compound; space group; case; theory; remark; result; observed
Cu3TaAs2I2; Cmm2; -; r2SCAN meta-GGA; -; cell volume per atom 25.5 A^3/atom; -
ordered K0.5Li0.5HTe; Pm, monoclinic; -; MACE-MPA-0 (machine-learned potential); -; cell volume per atom 28.9 A^3/atom; -
AuBr; I41/amd, tetragonal; -; PBE+D3; -; directional harmonic mean hole mass ⟨1/mh*⟩⁻¹ 0.741 m0; -
Sb3Se2; P-421m, tetragonal; -; AM05; doubtful: it includes the strain energy of another functional's geometry; E_f 0.05 eV/atom; -
Ti2CoCu; P4/mmm; +1% biaxial strain in the (100) plane; EAM (force field); -; "total energy per atom referenced to zero strain 0.382 meV per atom; direction-averaged in-plane stress σip (positive for tension) 0.466 GPa"; -
HfSn2; P6222, hexagonal; ε_biax = +2.4% in the (0001) plane, all other strains zero; r2SCAN meta-GGA; doubtful; total energy per atom referenced to zero strain 17.99 meV per atom; -
rock-salt CsCl; Fm-3m; -; GW (G0W0 from PBE); -; calculated band gap 7.67 eV; CsCl (CsCl type, Pm-3m): band gap = 8.3 eV (mostly low-temperature values)
ordered Ga0.5Al1.5O3; Cm, monoclinic; uniaxial [001] strain of +0.8%; HSE06@PBE; -; calculated band gap 5.65 eV; Ga0.5Al1.5O3 (alloy, R-3c): band gap = 7.88 eV (film, XPS energy-loss onset)
ScAsO4; I-4; -; GGA-PBEsol; doubtful; electron effective mass m* 1.11 m0; -
Mg3Y2As4; P-43m, cubic; under biaxial strain of +1.5% in the (001) plane; GGA-PBE; -; electron effective mass m* 0.44 m0; -
zinc-blende AlP; -; under biaxial strain of +1.5% in the (001) plane; r2SCAN meta-GGA; without LO-TO splitting; highest Γ-point phonon frequency 432 cm-1; unstrained AlP (zincblende, F-43m): zone-centre TO phonon = 439.4 cm⁻¹ (single crystal)
SrPbHfTiO6; I-4, tetragonal; under biaxial strain of -2% in the (100) plane; GGA-PBEsol; -; cell volume per atom 12.4 A^3/atom; -
CrAl3O6; R3, rhombohedral; -; GGA-PBE; -; "mass per unit volume 4.196 g cm⁻³; mean distance to the closest neighbouring atom 1.886 Å; lattice parameter a 4.867 Å; cell length c 13.25 Å; Cr-site bond length averaged over the 6 nearest neighbours 2.000 Å"; -
ordered Zn0.875Hg0.125Se0.75Te0.25; Amm2, orthorhombic; -; PET-OMAD-S (machine-learned potential); without LO-TO splitting; highest Γ-point phonon frequency 224 cm-1; -
Zr; Fm-3m; -; DFT-LDA; -; bulk modulus K 101 GPa; Zr (P63/mmc): bulk modulus = 89 GPa
LaInSb; I41md, tetragonal; -; PET-OMat-S (machine-learned potential); -; cell volume per atom 31.6 A^3/atom; -
ZrPtS4; P2/m, monoclinic; -; r2SCAN meta-GGA; -; directional harmonic mean hole mass ⟨1/mh*⟩⁻¹ 0.638 m0; -
ordered In0.5Ga0.5Se0.25Te0.75; Fmm2, orthorhombic; under biaxial strain of -2.25% in the (001) plane; DFT-LDA; -; cell volume per atom 25.7 A^3/atom; -
WReSe3Te; -; ultrathin sheet; r2SCAN meta-GGA; -; electronic density of states near the Fermi level (within about 0.2 eV) 0.418 states/eV per atom; -
CdCu3O4; Pm-3m, cubic; -; GGA-PBEsol; -; cell volume per atom 10.3 A^3/atom; -
BiVO2Se2; Cmmm, orthorhombic; at the lattice parameters of BiTaO2Se2; optB88-vdW; -; total magnetic moment per atom 0.10 μ_B/atom; -
MgSnGe2Sb4; Cm, monoclinic; uniaxial [010] strain of -3%; GGA-PBE; -; cell volume per atom 27.2 A^3/atom; -
orthorhombic ZnSb; -; uniaxial [100] strain of +2%; r2SCAN meta-GGA; -; cell volume per atom 24.7 A^3/atom; unstrained ZnSb (Pbca): volume = 24.41 Å³/atom (diffraction)
ordered In0.5Ga0.5Se; -; ultrathin sheet, εxx = +2%, other strain components zero, x ∥ shortest lattice vector; PET-OMat-S+D3(BJ) (machine-learned potential); -; lowest zone-center optical phonon frequency (negative if imaginary) 40.46 cm-1; -
CuNiSe2; P3m1, trigonal; -; PET-OMat-S (machine-learned potential); -; cell volume per atom 19.8 A^3/atom; -
Mg2Si; Fm-3m; -; GGA-PBE; -; bulk modulus K 55 GPa; bulk modulus = 55 GPa
Cr3Si-type Mo3Si; -; -; PET-OMat-S (machine-learned potential); -; cell volume per atom 14.7 A^3/atom; volume = 14.58 Å³/atom (diffraction)
Co2PtNiSi4; Pm, monoclinic; ε_biax = +2% in the (010) plane, all other strains zero; GGA-PBEsol; -; "mean distance to the closest neighbouring atom 2.311 Å; min. Si–1NN distance 2.254 Å; distance from Si to its farthest first-shell neighbor 2.735 Å"; -
ordered Ga0.75Al0.25Sb; Cm, monoclinic; ordering with Cm symmetry, 46% of pairs unlike; PET-OMat-S (machine-learned potential); -; ΔE relative to the Pm configuration 0.171 meV per atom; -
akimotoite (MgSiO3); R-3; -; PET-OMat-S (machine-learned potential); -; bulk modulus K 188 GPa; bulk modulus = 210 GPa (akimotoite, isothermal, from P-V-T fit)
CsFe2SiAs; I4mm, tetragonal; alternating spin-up and spin-down (110) planes; GGA-PBEsol; -; total magnetic moment per atom 0.00 μ_B/atom; -
Fe5Ni2Pt; Pm; at 6 GPa; rVV10; -; total magnetic moment per atom 1.68 μ_B/atom; -